| Crystal | Symmetry | System | experiment | Method | Remark | Band gap calculated within the local density approximation [eV] |
|---|---|---|---|---|---|---|
| Al2MnNiO6 | R3 | compare: mixture | - | LDA | - | 0.80 |
| LiLaO2 | P21/c | compare: mixture | - | LDA | - | 3.73 |
| O6SiTeTl2 | P-31c | compare: mixture | - | LDA | - | 1.90 |
| NiSb4Tb2 | P-4m2 | compare: elements | - | LDA | 4f levels left out | 0.00 |
| LaAuAl | Imm2 | compare: elements | - | LDA | - | 0.00 |
| Br6MnNiRb2 | Fm-3m | compare: mixture | - | LDA | - | 0.00 |
| TlPb2CmTe4 | I4/mmm | compare: mixture | - | LDA | - | 0.29 |
| tetragonal BMo | - | compare: elements | band gap 0 eV (α, metallic, no gap) | LDA | - | 0.00 |
| PbMnO3 | R-3m | compare: structure | - | LDA | - | 0.55 |
| Ba2CsF9Li2Mg | P6_3/mmc | compare: mixture | - | LDA | - | 6.77 |
| GeNiZn | F-43m | compare: mixture | - | LDA | - | 0.00 |
| CoH3O6Te | P6_3 | compare: mixture | - | LDA | - | 1.46 |
| Al5C3N | P6_3mc | compare: mixture | Al5C3N (alloy, P63/mmc): band gap 2.2 eV | LDA | - | 0.78 |